Calculated properties

- Al3PAs2 in #156: GGA-PBEsol (remark: without LO-TO splitting) maximum zone-center phonon frequency (no LO-TO splitting) 426 cm⁻¹
- wolframite nickel tungstate, +1% uniaxial strain along [100]: SevenNet-l3i5 (machine-learned potential) (remark: not the ground state; without LO-TO splitting) maximum zone-center phonon frequency (no LO-TO splitting) 842 cm⁻¹; vs expt.: unstrained NiWO4 (wolframite, monoclinic P2/c): highest zone-centre phonon = 890 cm⁻¹ (powder, Raman spectroscopy)
- Al2Ni in #164, +0.5% biaxial strain in the (0001) plane: SevenNet-0 (machine-learned potential) (remark: without LO-TO splitting) maximum zone-center phonon frequency (no LO-TO splitting) 399 cm⁻¹
- nickel bromide, ultrathin sheet: GGA-PBEsol (remark: without LO-TO splitting) maximum zone-center phonon frequency (no LO-TO splitting) 215 cm⁻¹